Sr2P (space group R-3m) by r2SCAN+D3(BJ) => cell volume per atom 42 A^3/atom
ordered CsBeBr0.5Cl2.5 (space group Cm) by optPBE-vdW => calculated bandgap 5.4 eV
S1 Se1 Sn6 Te4 (space group P3m1), same cell size and shape as Ge6SSeTe4 by rVV10 => wavenumber of the lowest-lying optical phonon at the Brillouin zone centre (negative if imaginary) 39.02 1/cm
Hf5 Ta1 (space group P-62m) by r2SCAN meta-GGA => ΔE_f 0.1 eV/atom
Au1 Bi1 Ca1 Sr1 (space group F-43m) by r2SCAN meta-GGA => calculated minimum direct energy gap 0.549 eV
BaSiF6 (space group Fm-3m) by r2SCAN+D4 => cell volume per atom 20 A^3/atom; vs expt.: BaSiF6 (R-3m): volume 13.08 Å³/atom (diffraction)
Hf3ZrV2N6 (space group P-6m2) by rVV10 => cell volume per atom 11 A^3/atom
Cs1 Li1 Na1 P1 (space group R3m), same cell size and shape as CsNaLiAs by DFT-LDA => calculated minimum direct energy gap 0.207 eV
ordered Sn0.25Ge0.75S2 (space group P1) by DD-PBE0 => calculated bandgap 3.4 eV
As1 B1 In1 P1 (space group Pmm2) by r2SCAN meta-GGA => ΔE_f 0.0 eV/atom
SiGe (space group Pmma), +1.5% biaxial strain in the (010) plane by r2SCAN meta-GGA => cell volume per atom 22 A^3/atom
Al4 N3 P1 (space group Cm) by HISS => hole effective mass (harmonic mean over directions) 0.389 m_0
delta-WN (space group P-6m2), +1.8% shear strain between [1-100] and [11-20] by HSE06 hybrid DFT (remark: without LO-TO splitting) => ω_max(Γ) 498 1/cm
Au1 Lu1 S1 Sr1 Te2 (space group Cmcm) by GGA-PBEsol => average electron effective mass 0.63 m_0
CdHgZn3Se5 (space group R3m) by Stillinger-Weber (force field) => C44 21.13 GPa, Poisson's ratio (Voigt–Reuss–Hill average) 0.309, polycrystalline longitudinal sound velocity 3.982 km/s, polycrystalline shear wave velocity 2.093 km/s, Debye characteristic temperature from elastic data 239.3 K
ordered Ti1.5Zr0.5CAs (space group P3m1) by r2SCAN meta-GGA => phonon contribution to the basal-plane electrical resistivity at 300 K 55.36 μΩ-cm, phonon-limited resistivity along the c axis at 300 K 69.78 μΩ-cm, electron-phonon interaction constant lambda 0.825, electron mean free path at 300 K 2.395 nm